## WGa$_{3}$Sc$_{3}$O$_{12}$ [R3]
optB86b-vdW results
atomic volume: 10.9 Å3/atom

## Zn$_{3}$As$_{2}$ [P4$_{2}$/nmc]
LDA results
atomic volume: 19.4 Å3/atom
observed: volume 20.33 Å³/atom (diffraction)

## Pb3HfNb2O9 [Cmmm]
PBE results
atomic volume: 13.8 Å3/atom

## C54 TiSi$_{2}$ [Fddd], ε$_{biax}$ = +1.5% in the (001) plane
SevenNet-l3i5 (machine-learned potential) results
atomic volume: 14.5 Å3/atom
observed: unstrained TiSi2 (Fddd): volume 14.14 Å³/atom (diffraction)